Compound & Symmetry & System & Method & Remark & Result & measured \\
\hline
LaY5Nb2O14 & C2/m, monoclinic & - & GGA-PBE & - & volume 13.6 Å³ per atom & - \\
GeBi2Te4 & R-3m, rhombohedral & - & rev-vdW-DF2 & - & volume 32.4 Å³ per atom & volume = 29.61 Å³/atom (diffraction) \\
KFe2S3 & Cmcm, orthorhombic & - & r²SCAN & doubtful & density of states within about 0.4 eV of the Fermi level 0.580 states/eV per atom & - \\
3C-SiC & F-43m & (110) surface, 13.9 Å film, hydrogen-capped & HSE06@PBE & - & computed smallest direct gap 2.697 eV & bulk SiC (3C, F-43m): smallest direct gap = 6.0 eV (298 K) \\
LiNiO2 (lithium nickel dioxide) & C2/m, monoclinic & (100) surface, film thickness 7.1 Å & PET-OMat-S (machine-learned potential) & - & surface energy 1.20 J/m² & - \\
Ta2NbWO8 & P-1 & - & r²SCAN & - & formation energy -2.59 eV per atom & - \\
HfSSe & Cm & sheet, 2 layers & LDA & - & electron affinity 5.38 eV & - \\
Ta5Nb(100) slab & P2/m, monoclinic & film thickness 11.4 Å & GGA-PBEsol & - & mean distance to the nearest neighbour 2.710 Å; distance between the film's outermost nuclei 9.707 Å; shortest distance between two atoms 2.579 Å & - \\